Simulation summary

According to r²SCANh, cubic GeTe (Fm$\bar{3}$m, No. 225) has a volume of 26.5 Å³/atom. As measured, GeTe (Fm-3m) has a volume of 27.16 Å³/atom (diffraction). According to r2SCAN meta-GGA, Tl2Cu2GeTe4 (Ibam) has a volume of 29.2 Å³/atom. At the r²SCAN+rVV10 level, Sb$_{2}$AsSe (R$\bar{3}$m, No. 166) shows a volume of 25.1 Å³/atom. According to r²SCAN+rVV10, Ga$_{7}$In$_{8}$FeSb$_{16}$ (I$\bar{4}$2m, No. 121) has a volume of 31.4 Å³/atom. According to HSE06 hybrid DFT, Sr7AgTi6Ir2O24 (P1) has a volume of 11.8 Å³/atom. At the r²SCAN+rVV10 level, InSc$_{3}$O (Pm$\bar{3}$m, No. 221) shows a volume of 17.2 Å³/atom. At the r2SCAN meta-GGA level, AlGa$_{3}$Pd$_{9}$Mn$_{3}$ (P4/mmm, No. 123) shows a volume of 14.6 Å³/atom. At the r²SCAN+rVV10 level, Zn$_{2}$CdMg$_{2}$Se$_{5}$ (I$\bar{4}$m2, No. 119) shows a volume of 25.0 Å³/atom. According to r2SCAN meta-GGA, Co$_{8}$LaSi$_{5}$ (I4/mcm, No. 140) has a volume of 12.5 Å³/atom. According to optB86b-vdW, PbGeS2 (Pmc21) has a volume of 23.2 Å³/atom. At the r²SCAN+rVV10 level, CdMg$_{5}$S$_{6}$ (P31m, No. 157) shows a volume of 22.9 Å³/atom. According to r2SCAN meta-GGA, Ga$_{4}$PtMg$_{3}$Ag$_{8}$F$_{28}$ (P1, No. 1) has a volume of 13.2 Å³/atom.